First-principles data

We ran vdW-DF2 on CdAg2GeSe3Te [#8] and found that its formation energy is -0.3 eV per atom. We ran DFT-PBEsol on scheelite-type barium molybdate [#88] and found that its volume is 16 Å³ per atom. Experimentally, BaMoO4 (I41/a) has a volume of 16.67 Å³/atom (298 K, diffraction).